Calculated properties

crystal	space group	system	method	cell volume per atom [Å^3/atom]	observed
Ga2Sn3Sr	Pnma, no. 62	-	r2SCAN	27.8	-
HfInN3Zn	P6_3mc, no. 186	-	r2SCAN	13.2	-
N2O5Zr	P-1, no. 2	-	r2SCAN+rVV10	13.2	-
HNSi	Pmn2_1, no. 31	non-spin-polarized	r2SCAN+rVV10	10.9	-
Li2MoTe3	Amm2, no. 38	-	r2SCAN	25.5	-
Ca3GaLaSb4	P-43n, no. 218	-	r2SCAN	31.4	-
BiFSb	C2/m, no. 12	-	r2SCAN+rVV10	24.7	-
Ge2O6SrV	C2/c, no. 15	-	r2SCAN+U	12.8	-
Cu3O5Sn	P1, no. 1	-	r2SCAN+rVV10	11.1	-
Ge2N7Ti4	R-3m, no. 166	-	r2SCAN	10.6	-
Bi3W	P4/nmm, no. 129	-	r2SCAN+rVV10	29.0	-
HfMnP	Pnma	-	r2SCAN	14.3	-
O4Sr2	P4_2, no. 77	-	r2SCAN	21.4	O4Sr2 (I4/mmm): volume = 13.76 Å³/atom (diffraction)
C2CuMnO6	P2_1/c, no. 14	-	r2SCAN+U	9.8	-
Ca7MnO8	R-3m, no. 166	-	r2SCAN	13.4	-
Cu8O23Sr16	P-1, no. 2	-	r2SCAN+U	14.8	-